DFT results

WTe$_{2}$ (tungsten telluride), two-dimensional (2D) nanosheet
functional: DFT (LDA)
work function Φ: 4.5 eV

TaNbAsP (Imm2, No. 44)
functional: SevenNet-l3i5 (machine-learned potential)
Voigt–Reuss–Hill shear modulus: 91.47 GPa
polycrystalline Young's modulus (Hill): 236.4 GPa
polycrystalline Poisson's ratio ν (Hill average): 0.292
polycrystalline longitudinal sound velocity: 5.795 km s⁻¹
shear sound speed (polycrystalline): 3.141 km s⁻¹
Debye temperature derived from elastic moduli: 405.8 K

CaSn$_{3}$Se$_{2}$S$_{2}$ (P4/mmm, No. 123)
functional: HSE03
remark: doubtful: it includes the strain energy of another functional's geometry
mixing enthalpy with respect to Pm-3m CaSn$_{3}$Se$_{4}$ and Pm-3m CaSn$_{3}$S$_{4}$: 18.80 meV per atom

TiSiO$_{4}$ (Cmmm, No. 65)
functional: PBEsol+U
calculated bandgap: 1.5 eV

ordered AlAs$_{0.8}$Sb$_{0.2}$ (R3m, No. 160), Al-site Hg (HgAl) (site 1 of 5), 1 in 20
functional: PET-OMat-S (machine-learned potential)
energy of substitution: 1.4 eV

AlB2P3 (P3m1)
functional: DFT-PBE
unit-cell parameter a: 3.415 Å
lattice parameter c: 8.643 Å

CaC$_{2}$-II (C2/c, No. 15)
functional: GLLB-SC
calculated bandgap: 3.9 eV

MoAs (molybdenum arsenide), (001) slab, about 10 Å thick, with Nb for the outermost Mo
functional: DFT-PBE
work function Φ: 3.1 eV

NbWSe$_{4}$ (niobium tungsten selenide) (P-3m1, No. 164), W-site vanadium, 1 in 6
functional: DFT (LDA)
remark: doubtful
density of states within about 0.4 eV of the Fermi energy: 0.482 states/eV per atom

TiNbGe$_{2}$ (titanium niobium germanide) (Cmmm, No. 65), (010) facet, 4.7 Å film
functional: DFT-PBE
remark: doubtful: it includes the strain energy of another functional's geometry
surface energy σ: 0.9 J/m2

Pb$_{3}$Cd$_{2}$Se$_{5}$ (lead cadmium selenide) (C2/m, No. 12), (010) facet, 12.0 Å film
functional: PET-MAD-S 1.6 (machine-learned potential)
surface energy σ: 0.2 J/m2

CuAu-ordered In$_{0.5}$Ga$_{0.5}$P (P-4m2, No. 115), neutral In interstitial ($\mathrm{In_{i}}$), 32-atom cell
functional: r²SCAN+rVV10
calculated widest DOS gap near the Fermi level E$_{F}$: 1.117 eV
calculated occupied-unoccupied gap: 0.000 eV
lab value: undoped In0.5Ga0.5P (alloy, F-43m): band gap = 1.85 eV (direct)

tetragonal AgInS$_{2}$, neutral In-on-Ag antisite (InAg), 32-atom cell, from the pure elements
functional: WC
remark: doubtful: it includes the strain energy of another functional's geometry
formation enthalpy: 0.8 eV

As2Se3, sheet
functional: DFT-PBE
unit-cell parameter a: 3.774 Å
lattice constant b: 9.721 Å
thickness excluding van der Waals radii: 5.764 Å

SrBe$_{3}$O$_{4}$ (strontium beryllium oxide) (P-62c, No. 190)
functional: DFT-PBE
unit-cell parameter a: 4.627 Å
lattice parameter c: 8.996 Å
lab value: a = 4.596, c = 8.93 Å (diffraction)

Si7C, sheet
functional: DFT-PBE
conduction band minimum below the vacuum level: 4.6 eV